According to rVV10, lead chromate (PbCrO4) (P21/c) has a V/N of 15.0 Å3/atom. When PbCrO4 (P21/c) is measured, the volume is 14.62 Å³/atom (diffraction).